NdV2O6(IO3) (Pbcm): theory against experiment

### Volume
| source | value | notes |
|---|---|---|
| r²SCAN | 14.12 Å³/atom | calculated |
| lab | 14.00 Å³/atom | 100 K, diffraction |